At the DFT-PBE level, tetragonal HgCd2I6 (I-42m) shows a net spin moment of 0.00 μB per atom.

At the DFT-r2SCAN level, trigonal InAlTeO6 (P312) shows a volume of 11.1 Å^3/atom.

According to DFT-r2SCAN, monoclinic Cs3Gd2O5 (Pm) has a ΔHf of -2.44 eV/atom.

According to DFT-r2SCAN, orthorhombic ScFeH3 (Cmcm) has a net spin moment of 0.00 μB per atom.

According to DFT-r2SCAN, tetragonal ordered Ba2CuHg0.5Zn0.5O4 (I4/mmm) has a net spin moment of 0.00 μB per atom.

According to an optimally tuned hybrid (PBE-based), Mg2SiO4 (Fd-3m) has a calculated difference between the minimum direct gap and the fundamental gap with the optimally tuned hybrid functional of 0.02 eV, a tuned short-range Fock exchange fraction α of 35.3 % and a spread Ω of the Wannier function used in the optimal tuning of 0.85 Å².

At the r2SCAN+U level, A-site-ordered perovskite NdCu3Fe4O12 shows a volume of 10.1 Å^3/atom. Experiment gives NdCu3Fe4O12 (Im-3) a volume of 9.92 Å³/atom (300 K, diffraction).

According to DFT-PBE, coulsonite (FeV2O4) has a ΔHf of -1.91 eV/atom.

According to r2SCAN+rVV10, tetragonal K2CaFeO4 (I-4) has a highest magnetic moment on any atom of 2.85 μ_B, a saturation magnetization of 0.00 T and a min(E_non-FM) − EFM of -3 meV per magnetic atom.

At the DFT-r2SCAN level, cubic Na6O2Se (Fm-3m) shows a ΔHf of -1.23 eV/atom.

According to DFT-r2SCAN, orthorhombic Cr2MnN (C2221) (no spin) has a ΔHf of 0.00 eV/atom.

According to DFT-r2SCAN, trigonal Mn5Fe4Si3 (P-3m1) has a volume of 11.3 Å^3/atom.

At the DFT-r2SCAN level, hexagonal LuHf2B6 (P6/mmm) shows a modulus of rigidity of 235.5 GPa and a Young's modulus of elasticity of 527 GPa.

At the DFT-PBE level, NaMoReO6 (F-43m) shows a bulk modulus of 215 GPa.

According to r2SCAN+U, monoclinic Tl4Cr8O25 (Cm) has a ΔHf of -1.57 eV/atom.

At the DFT-HSE06 level, rhombohedral CdAl2SeS3 (R-3m) shows a calculated band gap of 2.89 eV.

According to r2SCAN+rVV10, monoclinic Rb2AuTaS4 (C2) has a net spin moment of 0.00 μB per atom.

According to the spins' linear response (PBE+U, then linear spin waves), tetragonal KSr2GdTe4 (I4/mmm) (transition: Néel) has a linear-response magnon bandwidth W of 1 meV and a magnon velocity from linear response of 0.8 km s⁻¹.

According to DFT-r2SCAN, cubic LiZrRhPb (F-43m) has a D_calc of 9.17 g/cc, an energy above the lowest-energy combination of other phases of 286 meV/atom, an atomization energy per atom of 4.21 eV/atom and a N(EF) of 0.60 per eV per atom.

According to the Hubbard-I limit (on PBEsol, with multiplets scaled to measurement), Yb2O2S (P-3m1) has a valence-band-to-4f charge-transfer energy of 3.6 eV and a valency of the lanthanide ion within Hubbard-I of 3.

At the DFT-r2SCAN level, cubic K2NaSbF6 (Fm-3m) shows a modulus of rigidity of 15.4 GPa and a Young's modulus of elasticity of 41 GPa.

According to r2SCAN+rVV10, hexagonal Mg2PoTe (P-6m2) has a volume of 27.2 Å^3/atom.

At the DFT-PBE level, tetragonal CaMnCuGe2 (I-4m2) shows a volume of 18.2 Å^3/atom.

At the DFT-r2SCAN level, tetragonal ThMnGa3 (P42/mmc) shows a net spin moment of 0.69 μB per atom.